Simulation summary

CeCo2Si2 [I4/mmm]
functional: r2SCAN
450 nm reflectance: 38 %
550 nm reflectance: 50 %
633 nm reflectance: 53 %
650 nm reflectance: 53 %

Sc5Ge2Se2 [Cmce]
functional: r2SCAN
EFG V_zz (Ge): 7.06 ×10²¹ V/m²
EFG asymmetry (Ge): 0.06
magnitude of the Ge quadrupole coupling constant: 33.5 MHz
highest-frequency Ge NQR line: 5.58 MHz
EFG V_zz (Se): 1.94 ×10²¹ V/m²
EFG asymmetry (Se): 0.12

SrCoF5 [C2/c]
functional: HSE06
calculated band gap: 4.4 eV

rhombohedral Bi [R-3m]
functional: r²SCAN+rVV10
modulus of rigidity (G): 17.2 GPa
Young's modulus E: 44.3 GPa
Poisson's ratio σ: 0.29
density: 9.77 g/cm^3
B: 31.6 GPa
A^U: 2.3
experiment: shear modulus 12 GPa (static), Young's modulus 32 GPa (rhombohedral), Poisson's ratio 0.33 (293 K, isotropic solid), density 9.747 g/cm³ (at STP), bulk modulus 34.2 GPa (at 4.2 K, from ultrasonic wave velocities, on a single crystal)